Computed values

YMn2Ga2C (P4/mmm) by HISS (remark: without LO-TO splitting) → highest Γ-point phonon frequency 533 1/cm
ordered AgIn0.5Ga0.5O2 (P-3m1, trigonal) by MACE-MPA-0+D3(BJ) (machine-learned potential) (remark: without LO-TO splitting) → highest Γ-point phonon frequency 611 1/cm
Rb2AuH5 (I4mm, tetragonal), +3.6% biaxial strain in the (001) plane by WC (remark: without LO-TO splitting) → highest Γ-point phonon frequency 2039 1/cm
Ag5Pb (R32) by EAM (force field) (remark: without LO-TO splitting) → highest Γ-point phonon frequency 143 1/cm
VCoGe (P63/mmc, hexagonal), -2.4% biaxial strain in the (0001) plane by PET-OMAD-S (machine-learned potential) (remark: without LO-TO splitting) → highest Γ-point phonon frequency 338 1/cm
rock-salt titanium carbide (Fm-3m, cubic), -1.5% uniaxial strain along [001] by DFT-PBEsol (remark: without LO-TO splitting) → highest Γ-point phonon frequency 581 1/cm
tetragonal lead titanate, +1% biaxial strain in the (110) plane by DFT-PBEsol (remark: without LO-TO splitting) → highest Γ-point phonon frequency 690 1/cm; vs measured: unstrained PbTiO3 (tetragonal, P4mm): highest zone-centre phonon = 794 cm⁻¹ (single crystal, A1(LO3) mode, Raman)
PdAu5 (Cmmm) by DFT-r2SCAN (remark: without LO-TO splitting) → highest Γ-point phonon frequency 157 1/cm
Y3Ru2Au (P4/mmm, tetragonal), +1.5% uniaxial strain along [100] by PET-OMAD-S (machine-learned potential) (remark: without LO-TO splitting) → highest Γ-point phonon frequency 213 1/cm
L12 Pt3Sn (Pm-3m) by MACE-MPA-0 (machine-learned potential) (remark: without LO-TO splitting) → highest Γ-point phonon frequency 160 1/cm
Y3TaSe7 (Cmcm) by DFT-PBEsol (remark: without LO-TO splitting) → highest Γ-point phonon frequency 281 1/cm
Zr2CoNi (P21/m, monoclinic), +1% biaxial strain in the (001) plane, other dimensions held by DFT-PBEsol (remark: without LO-TO splitting) → highest Γ-point phonon frequency 212 1/cm
ordered Mg0.25Hg0.75S0.5Te0.5 (R3m, rhombohedral), +2% biaxial strain in the (0001) plane by vdW-DF2 (remark: without LO-TO splitting) → highest Γ-point phonon frequency 237 1/cm
Ti2Te (P63/mmc, hexagonal) by DFT-PBEsol (remark: without LO-TO splitting) → highest Γ-point phonon frequency 320 1/cm
Ga5N2As3 (R3m, rhombohedral), on the lattice of Ga5N2P3 by DFT-PBEsol (remark: without LO-TO splitting) → highest Γ-point phonon frequency 643 1/cm
InAl5 (P4/mmm) by PET-OMAD-S (machine-learned potential) (remark: without LO-TO splitting) → highest Γ-point phonon frequency 291 1/cm
ordered MoS0.5SeTe0.5 (Pm, monoclinic) by rVV10 (remark: without LO-TO splitting) → highest Γ-point phonon frequency 375 1/cm
Zn2Ga3InO8 (R-3m) by DFT-r2SCAN (remark: without LO-TO splitting) → highest Γ-point phonon frequency 675 1/cm
MnCu4In (F-43m, cubic) by DFT-r2SCAN (remark: without LO-TO splitting) → highest Γ-point phonon frequency 330 1/cm
MnAu2Ga (Fm-3m, cubic), on the lattice of MnCu2Ga by HSEsol (remark: without LO-TO splitting) → highest Γ-point phonon frequency 277 1/cm
Ge4Se3S (Cm) by DFT-r2SCAN (remark: without LO-TO splitting) → highest Γ-point phonon frequency 321 1/cm
ordered Ga0.6Al0.4P0.4Sb0.6 (R3m, rhombohedral) by PET-OMAD-S (machine-learned potential) (remark: without LO-TO splitting) → highest Γ-point phonon frequency 365 1/cm
Ti2CuAl3 (R-3m, rhombohedral), +2.25% biaxial strain in the (11-20) plane, other dimensions held by DFT-HSE06 (remark: without LO-TO splitting) → highest Γ-point phonon frequency 498 1/cm
ordered Mg0.5Cd0.5GeAs2 (I-4, tetragonal), at 1 GPa by DFT-HSE06 (remark: without LO-TO splitting) → highest Γ-point phonon frequency 302 1/cm
rock-salt gallium nitride (Fm-3m, cubic), +3% biaxial strain in the (110) plane by GFN1-xTB (tight binding) (remark: without LO-TO splitting) → highest Γ-point phonon frequency 93 1/cm; vs measured: unstrained GaN (F-43m): highest zone-centre phonon = 552 cm⁻¹
Pt6InGe (I-42m, tetragonal) by DFT-PBEsol (remark: without LO-TO splitting) → highest Γ-point phonon frequency 211 1/cm
Hf3Se2Te4 (P-3m1, trigonal) by r2SCAN+D3(BJ) (remark: without LO-TO splitting) → highest Γ-point phonon frequency 209 1/cm
Ni5InP (P4/mmm) by DFT-PBEsol (remark: without LO-TO splitting) → highest Γ-point phonon frequency 395 1/cm
Rb2CaThO4 (P2/m, monoclinic), +3.6% biaxial strain in the (010) plane, other dimensions held by DFT-r2SCAN (remark: without LO-TO splitting) → highest Γ-point phonon frequency 504 1/cm
ordered Zn0.5Hg0.5Se0.25Te0.75 (P3m1, trigonal) by DFT-r2SCAN (remark: without LO-TO splitting) → highest Γ-point phonon frequency 185 1/cm
CuZnBi (F-43m, cubic), on the lattice of CuSnBi by PET-OMat-S (machine-learned potential) (remark: without LO-TO splitting) → highest Γ-point phonon frequency 85 1/cm
hawleyite (cadmium sulfide), +0.8% uniaxial strain along [111] by DFT-PBEsol (remark: without LO-TO splitting) → highest Γ-point phonon frequency 232 1/cm; vs measured: CdS (F-43m): highest zone-centre phonon = 246 cm⁻¹ (film, 4.1 nm, 100 K, in situ resonant Raman)